PET-MAD-S 1.6 (machine-learned potential) run on GePdTi(10-10) surface [P-62m], 3.8 Å thick finished: surface energy = 1.82 J/m²
HSE06@PBE run on GeSSe, ultrathin sheet (remark: doubtful) finished: valence band maximum below the vacuum level = 6.09 eV
LDA run on S2W, neutral S vacancy (V(S)) in a sheet, 36-site supercell, μ_W at the W-rich limit (remark: doubtful: it includes the strain energy of another functional's geometry) finished: formation energy E_f = 1.84 eV
PBEsol run on ISi2Y3(11-20) surface [P-3m1], 6.2 Å thick finished: vacuum work function = 3.52 eV
r2SCAN run on As4Co3Ni3P2 [Cm], neutral Ni-on-As antisite defect (Ni(As)) (site 3 of 4), 24-atom supercell finished: mean density of states in a window of roughly ±0.4 eV centred on E_F = 0.535 states/eV per atom
LAK run on 2H-Se2W, neutral interstitial Li (Li(i)), 24-atom supercell finished: calculated largest spacing between adjacent energy levels near the Fermi level = 1.113 eV, calculated E_LUMO − E_HOMO = 0.000 eV; vs experiment: undoped Se2W (2H, P63/mmc): band gap = 1.2 eV (bulk, indirect)
LDA run on AsLi2O6Sb [R3] (remark: doubtful: it includes the strain energy of another functional's geometry) finished: energy relative to the composition-weighted average of LiAsO3 and LiSbO3 in their R-3 forms = 8.794 meV/atom
PBE+D3(BJ) run on ordered LuSe0.5S0.5 [P4/mmm] finished: mean density of states in a window of roughly ±0.4 eV centred on E_F = 0.401 states/eV per atom
SevenNet-0 (machine-learned potential) run on VAlBi [P3112] (remark: without LO-TO splitting) finished: maximum zone-center phonon frequency (no LO-TO splitting) = 244 cm⁻¹
PBE+D3 run on Cd2HgSSe2(100) surface [Imm2], 8.5 Å thick (remark: doubtful: it includes the strain energy of another functional's geometry) finished: surface energy = 0.43 J/m²
PET-OMat-S+D3(BJ) (machine-learned potential) run on Cd6HgMg5S6Te6 [P31m] finished: volume = 28.8 Å^3/atom
PBE0 run on GaAl2N3 [P3m1], neutral Al vacancy (site 2 of 2), 24-atom cell (remark: doubtful: the moment doesn't fit the electron count, so bands are partly filled on this k-mesh) finished: calculated largest spacing between adjacent energy levels near the Fermi level = 2.271 eV, calculated E_LUMO − E_HOMO = 0.000 eV, total spin moment m_s of the cell = 1.5 μB, largest atomic spin magnetic moment = 0.436 μB; vs experiment: GaAl2N3 (alloy, P63mc): band gap = 4.87 eV (film, optical transmittance and reflectance)